Computed values

## SiGe (R-3m), +2% biaxial strain in the (0001) plane, other dimensions held
GFN1-xTB (tight binding) results
remark: without LO-TO splitting
highest zone-center phonon: 391 cm⁻¹
lab value: Si0.5Ge0.5 (diamond-type random alloy, Fd-3m): highest zone-centre phonon 490 cm⁻¹ (film, 300 K, Raman scattering)

## α-CsCl, (001)-plane biaxial strain: +1.5%
DFT-LDA results
calculated band gap: 4.93 eV
lab value: unstrained CsCl (Pm-3m): band gap 8.2 eV

## Co1 Cu1 Nb2 (P4/mmm)
MACE-MPA-0 (machine-learned potential) results
volume: 14.8 Å³ per atom

## zinc blende BeO
WC results
formation energy: -2.81 eV per atom
lab value: BeO (P63mc): formation enthalpy -609.4 kJ/mol (298 K)